{"formula": "MgB2S4", "sg": "I4/m", "xc": "DFT-PBEsol", "average volume per atom [Å³/atom]": 16.8}
{"formula": "Sc2ZnSnN4", "sg": "Pm", "xc": "DFT (LDA)", "average volume per atom [Å³/atom]": 13.5}
{"formula": "Co5CuAl4", "sg": "P4/mmm", "xc": "DFT-r2SCAN", "average volume per atom [Å³/atom]": 11.2}
{"formula": "MoSi2-type Ti2Pd", "case": "+1% uniaxial strain along [001]", "expt.": "unstrained Ti2Pd (I4/mmm): volume = 16.00 Å³/atom (diffraction)", "xc": "DFT-r2SCAN", "average volume per atom [Å³/atom]": 16.0}
{"formula": "Sr2MgAl3", "sg": "Cm", "expt.": "Sr2MgAl3 (P63/mmc): volume = 29.69 Å³/atom (293 K, diffraction)", "xc": "DFT-PBEsol", "average volume per atom [Å³/atom]": 26.1}
{"formula": "Ca3V2O7", "sg": "I4/mmm", "xc": "DFT-r2SCAN", "average volume per atom [Å³/atom]": 11.5}
{"formula": "Li2CdTe2", "sg": "P2_1/m", "xc": "DFT-r2SCAN", "average volume per atom [Å³/atom]": 27.5}
{"formula": "CrAg3", "sg": "I4/mmm", "xc": "mBEEF", "average volume per atom [Å³/atom]": 17.0}
{"formula": "Co5Ni3Pd2", "sg": "Amm2", "xc": "EAM (force field)", "average volume per atom [Å³/atom]": 11.9}
{"formula": "Ta3Nb4Co6", "sg": "R-3m", "xc": "DFT-r2SCAN", "average volume per atom [Å³/atom]": 14.1}
{"formula": "AgCuHgGeTe4", "sg": "I-4", "case": "+0.8% uniaxial strain along [110]", "xc": "PET-OMAD-S (machine-learned potential)", "average volume per atom [Å³/atom]": 29.8}
{"formula": "RuCu3Al8", "sg": "C222", "case": "+2.4% biaxial strain in the (010) plane", "xc": "DFT-r2SCAN", "average volume per atom [Å³/atom]": 15.0}